First-principles data

When SnGeSSe (Pm) is calculated with rVV10, the orientationally averaged effective hole mass (harmonic average) is 0.318 m0.

We ran PBEsol on PbNaO2 (P4/mmm) and found that its Debye characteristic temperature from elastic data is 368.3 K.

When TiTaW2N4 (P3m1) (under 6 GPa pressure) is calculated with PET-OMAD-S (machine-learned potential), the V/N is 11.7 Å3/atom.

When BaI2 (P-62m) is calculated with PET-OMAD-S (machine-learned potential), the B0 is 24 GPa.

When wurtzite AlSb ((0001) in-plane biaxial strain of +1.6%) is calculated with PBEsol, the V/N is 30.0 Å3/atom. When unstrained AlSb (F-43m) is measured, the volume is 28.86 Å³/atom (diffraction).

When ThCu2 (P6/mmm) is calculated with r²SCAN (remark: without LO-TO splitting), the maximum zone-center phonon frequency (no LO-TO splitting) is 191 cm-1.

When ordered InP0.5As0.5 (P-4m2) is calculated with rev-vdW-DF2 (remark: without LO-TO splitting), the maximum zone-center phonon frequency (no LO-TO splitting) is 283 cm-1.

When tetragonal SrRuO3 (I4/mcm) (+2.4% axial strain in the [100] direction) is calculated with r²SCAN, the average DOS within approximately ±0.2 eV of the Fermi level is 0.257 states/eV per atom, the near-EF spin polarization is -86.54 %, the largest on-site spin moment is 1.430 μ_B, the elastic strain energy is 4.155 meV per atom and the uniaxial stress (tension positive) is 4.718 GPa. When unstrained SrRuO3 (perovskite, Pnma) is measured, the ordered moment is 1.4 μB (for Ru, neutron diffraction).

We ran PBE on ZrWC2 (P-6m2) ((0001) in-plane biaxial strain of +2%) and found that its average DOS within approximately ±0.2 eV of the Fermi level is 0.652 states/eV per atom, its average vF is 2.905 10⁵ m/s, its elastic strain energy is 16.93 meV per atom and its average in-plane stress (tensile positive) is 11.08 GPa.

When Sr2AlNbO6 (P4/mmm) is calculated with PBE (remark: without LO-TO splitting), the maximum zone-center phonon frequency (no LO-TO splitting) is 726 cm-1.

We ran PBE on ScYAl4N6 (Cm) and found that its orientationally averaged effective hole mass (harmonic average) is 1.490 m0.

We ran LDA on ZnSiN2 (P3m1) (under 10 GPa pressure) and found that its calculated min. direct gap is 1.200 eV.

When Fe3CoPt3Ni5 (Pmm2) is calculated with EAM (force field), the softest optical mode frequency at q = 0 (negative if unstable) is 74.17 cm-1.

When Ti2NbTaSi4 (Pmmm) is calculated with PBE, the V/N is 15.3 Å3/atom.

When IrCu (C2/m) is calculated with SevenNet-l3i5 (machine-learned potential), the softest optical mode frequency at q = 0 (negative if unstable) is -26.02 cm-1.

We ran WC on Ca5Zn2O7 (C2/m) and found that its calculated electronic band gap is 3.13 eV.

When PbCdSSe (P4/mmm) is calculated with SevenNet-l3i5 (machine-learned potential), the ΔHf is -0.46 eV atom⁻¹.

We ran r²SCAN on Sr2CuNi2O5 (Cmmm) and found that its magnetic moment per atom is 0.00 μB/atom.

When Ti5Nb (Pmmm) ((010) in-plane biaxial strain of -1.2%) is calculated with PBE (remark: doubtful), the elastic strain energy is 1.103 meV per atom.

When MgCl2 (P42/mnm) (+1% biaxial strain in the (001) plane) is calculated with PBE, the static dielectric constant is 9.8.

When K2BiSbF12 (Cmmm) (uniaxial ε_[100] = +3%, ε⊥ = 0) is calculated with PBEsol, the calculated electronic band gap is 3.20 eV.

When a 2D sheet of BiAs3Se2Te4 is calculated with PET-MAD-S 1.6 (machine-learned potential) (remark: without LO-TO splitting), the maximum zone-center phonon frequency (no LO-TO splitting) is 221 cm-1.

We ran PBE on CoNi2Cu (P4mm) and found that its cell parameter a is 2.493 angstrom, its c-axis lattice parameter is 7.170 angstrom, its density ρ is 8.938 g/cm³, its average nearest-neighbor distance is 2.479 angstrom, its shortest Co–neighbor distance in the first coordination shell is 2.465 angstrom and its longest Co–neighbour distance in the first coordination sphere is 2.565 angstrom.

When beta-SiC ((110) in-plane biaxial strain of +0.75%) is calculated with PET-OMAD-S (machine-learned potential), the elastic strain energy is 1.878 meV per atom and the average in-plane stress (tensile positive) is 3.863 GPa.

We ran PBEsol on CuPt-ordered InAs0.5Sb0.5 (R3m) ((10-10) in-plane biaxial strain of -1.5%) and found that its cell parameter a is 4.485 angstrom, its c-axis lattice parameter is 21.55 angstrom, its density ρ is 5.735 g/cm³, its average nearest-neighbor distance is 2.668 angstrom, its shortest Sb–neighbor distance in the first coordination shell is 2.760 angstrom and its longest Sb–neighbour distance in the first coordination sphere is 2.797 angstrom.

We ran PET-MAD-S 1.6 (machine-learned potential) on ordered Hf0.5Zr0.5N (C2/m) and found that its V/N is 11.8 Å3/atom.

We ran GFN1-xTB (tight binding) on AgBr (Fm-3m) (in the AgCl lattice) and found that its orientationally averaged effective hole mass (harmonic average) is 0.537 m0. In experiments on unstrained AgBr (Fm-3m), the hole mass is 0.79 m_e (single crystal, polaron mass; one of two values from band anisotropy, cyclotron resonance).

When Zn2TeS (P-4m2) is calculated with BLYP, the V/N is 26.2 Å3/atom.

When α-CaF2 is calculated with SevenNet-l3i5 (machine-learned potential), the V/N is 14.0 Å3/atom. Experiment gives it a volume of 13.50 Å³/atom (100 K, diffraction).

We ran MS2 on ordered W0.5Mo0.5O2 (P-6m2) (biaxially strained by -3% in the (0001) plane, cell otherwise fixed) and found that its conduction-band effective mass is 0.65 m0.

When TaWRu3Co3 (P4mm) ((001) in-plane biaxial strain of +0.75%) is calculated with PBEsol, the average DOS within approximately ±0.2 eV of the Fermi level is 0.903 states/eV per atom, the elastic strain energy is 1.713 meV per atom and the average in-plane stress (tensile positive) is 2.922 GPa.

When PbMgSe2 (R-3m) (under 1 GPa pressure) is calculated with optB88-vdW, the calculated electronic band gap is 0.94 eV.